Computed values

Calculations on the (0001) surface of hcp Co (P63/mmc) (10.1 Å film) with LDA yield a density of states within about 0.2 eV of the Fermi level of 1.026 states/eV per atom, a spin polarisation near the Fermi level of -66.04 % and a largest spin moment on one atom of 1.646 μB.

Calculations on W at the Ta position (W<sub>Ta</sub>) in Ta<sub>2</sub>O<sub>5</sub> (Cmmm, No. 65) (1-in-8 replacement) with rVV10 (remark: doubtful: it includes the strain energy of another functional's geometry) yield a substitution energy of 3.22 eV.

With r²SCAN, we obtain for Hf substituting for Ta (8-fold site) in Ta3Ru5B2 (P4/mbm) (1 in 12) a substitution energy of -0.32 eV.

Calculations on Ag<sub>2</sub>S (Pn-3m, No. 224) with r²SCAN+D3(BJ)-ATM yield a volume of 25.8 Å³ per atom. In experiments on Ag2S (P21/c), the volume is 17.97 Å³/atom (diffraction).

With rev-vdW-DF2, we obtain for a freestanding sheet of SnPbO<sub>2</sub> (P2<sub>1</sub>/m, No. 11) (layer number N = 1) a cleavage energy of 0.36 J/m².

With PBE, we obtain for the (110) face of Mo (Im-3m, No. 229) (film 11.2 angstroms in thickness) a mean distance to the nearest neighbour of 2.663 Å, a distance between the film's outermost nuclei of 8.733 Å and a shortest distance between two atoms of 2.645 Å.

Calculations on the (001) face of Sc<sub>2</sub>YN<sub>3</sub> (Cmcm, No. 63) (film 11.7 angstroms in thickness) with B3LYP yield a calculated smallest direct gap of 1.586 eV.

Calculations on the (11-20) surface of CdHgSTe (P3m1) (6.6 Å film) with PBEsol yield an electron affinity of 4.22 eV.

With HSE06@PBE, we obtain for a sheet of orthorhombic GeS (Pnma) (3 layers) a calculated band gap of 2.16 eV. As measured, GeS (Pnma) has a band gap of 1.6 eV (nanostructure, 60 layers, absorption edge).

Calculations on C at the N position (C<sub>N</sub>) in Ca<sub>2</sub>N (R-3m, No. 166) (dopant: C, 14.3%) with r²SCAN yield a density of states within about 0.4 eV of the Fermi level of 0.332 states/eV per atom.

With r²SCAN, we obtain for the (100) face of MnNaP (P4/nmm, No. 129) (film 7.4 angstroms in thickness) a density of states within about 0.2 eV of the Fermi level of 0.451 states/eV per atom, a spin polarisation near the Fermi level of 2.21 % and a largest spin moment on one atom of 2.943 μB.

Calculations on La substituting for Ca in CaIn2O4 (I41/amd) (1 in 4) with PBEsol+D3(BJ) (remark: doubtful: it includes the strain energy of another functional's geometry) yield a substitution energy of 0.12 eV.

With PBEsol, we obtain for W substituting for Nb in Ti2Nb2CN3 (I4/mmm) (1 in 8) a density of states within about 0.4 eV of the Fermi level of 0.443 states/eV per atom.

Calculations on Pt at the Fe position (Pt<sub>Fe</sub>) in C15 Fe<sub>2</sub>Zr (1-in-16 replacement) with PBEsol yield a density of states within about 0.4 eV of the Fermi level of 1.010 states/eV per atom, a spin polarisation near the Fermi level of -20.23 %, a net spin moment of the cell of 21.94 μB and a largest spin moment on one atom of 1.732 μB.

With PBEsol, we obtain for NiCoGeSi (Pmc2<sub>1</sub>, No. 26) a volume of 12.2 Å³ per atom.

Calculations on the (11-20) face of ordered In<sub>0.8</sub>Ga<sub>0.2</sub>As (R3m, No. 160) (film 4.2 angstroms in thickness) with PBEsol yield an ionization potential of 5.15 eV.

Calculations on Cl at the O position (Cl<sub>O</sub>) in tetragonal ZrO<sub>2</sub> (1-in-16 replacement) with PBEsol yield a lattice constant a of 3.643 Å, a lattice constant c of 5.397 Å, a mean distance from the doped site to its 2 nearest neighbours of 2.417 Å and a change in volume per atom of 7.562 %.

With PBE, we obtain for vanadium at the W position in WSeTe (P6<sub>3</sub>mc, No. 186) (-1.5% biaxial strain in the (0001) plane, 1/8 doping) (remark: doubtful: it includes the strain energy of another functional's geometry) a substitution energy of -0.38 eV.

With r²SCAN, we obtain for Al substituting for Sn in SnSi5C6 (P3m1) (1 in 4) a calculated widest gap near the Fermi level of 1.274 eV and a calculated gap between filled and empty levels of 0.000 eV.

Calculations on the (110) surface of TiSnTe4 (Imma) (8.5 Å film) with PBE yield a mean distance to the nearest neighbour of 2.751 Å, a distance between the film's outermost nuclei of 6.912 Å and a shortest distance between two atoms of 2.662 Å.

With PBEsol+D3(BJ), we obtain for the (100) face of AlIn<sub>2</sub>P<sub>2</sub>Sb (Imm2, No. 44) (film 6.3 angstroms in thickness) a calculated band gap of 0.16 eV.

With SevenNet-l3i5+D3(BJ) (machine-learned potential), we obtain for the (100) face of AlKF<sub>4</sub> (I-4m2, No. 119) (film 7.3 angstroms in thickness) a surface energy of 0.27 J/m².

With PBE, we obtain for HfZrVTiO8 (Pm) (remark: doubtful: it includes the strain energy of another functional's geometry) an energy of mixing from HfZr2TiO8 and HfV2TiO8 in the Pm structure of 8.070 meV/atom.

With rev-vdW-DF2, we obtain for Hf2ZrSTe3Se2 (Cm) an energy of formation of -1.15 eV per atom.

With SevenNet-l3i5 (machine-learned potential), we obtain for Ga<sub>3</sub>InP<sub>2</sub>Sb<sub>2</sub> (Fmm2, No. 42) a shear modulus (Hill average) of 28.09 GPa, a Young's modulus (Hill average) of 71.87 GPa, a highest zone-centre vibration of the computed cell of 305.5 cm⁻¹ and an energy of mixing from Ga2PSb and In2PSb in the P-4m2 structure of -6.252 meV/atom.

With PBE, we obtain for neutral O in an interstitial position (O<sub>i</sub>) in ordered GaAs<sub>0.25</sub>P<sub>0.75</sub> (P-43m, No. 215) (32-atom supercell) a calculated widest gap near the Fermi level of 1.180 eV and a calculated gap between filled and empty levels of 1.180 eV. In experiments on GaAs0.25P0.75 (alloy, F-43m), the band gap is 2.12 eV (300 K, indirect, single-crystal epitaxial film, optical measurement).

With PBE, we obtain for the (010) face of Mo<sub>4</sub>Ta (Fmmm, No. 69) (film 4.5 angstroms in thickness) a mean distance to the nearest neighbour of 2.573 Å, a distance between the film's outermost nuclei of 2.396 Å and a shortest distance between two atoms of 2.503 Å.

With HSE06@PBE, we obtain for the (001) face of Ge<sub>2</sub>Si (C2/c, No. 15) (H-passivated thin film, t = 16.2 Å) an electron affinity of 3.38 eV.

With PBE, we obtain for Ni<sub>8</sub>As<sub>6</sub>BiSb (Fmm2, No. 42) an energy of formation of -0.23 eV per atom.

Calculations on Ti<sub>4</sub>C<sub>3</sub>N (R-3m, No. 166) with PBEsol yield a volume of 9.7 Å³ per atom.

Calculations on the (010) face of TiWO<sub>4</sub> (Cmmm, No. 65) (film 3.4 angstroms in thickness) with optB88-vdW yield a work function of 4.94 eV.

With PBEsol, we obtain for the (111) surface of NdPt3 (Pm-3m) (4.7 Å film) a work function of 3.69 eV.